DFT results

crystal	symmetry	system	functional	theoretical least direct gap [eV]	lab value
tetragonal perovskite BaTiO3	-	on the r2SCAN structure	an optimally tuned hybrid with spin-orbit coupling	3.93	smallest direct gap = 3.05 eV (tetragonal, single crystal, 298 K, from k^2 extrapolation, optical absorption edge)
As1 K3 S11 Ta2	Cc	-	HSE06	2.89	optical gap = 2.21 eV (powder, electronic absorption spectroscopy)
fluorite CdF2	Fm-3m	-	RPBE	3.55	smallest direct gap = 8.4 eV
CdSiP2 chalcopyrite	-	on the r2SCAN structure	QSGW	2.43	smallest direct gap = 2.75 eV (chalcopyrite, 300 K, A, B, C transitions unresolved, electroreflectance)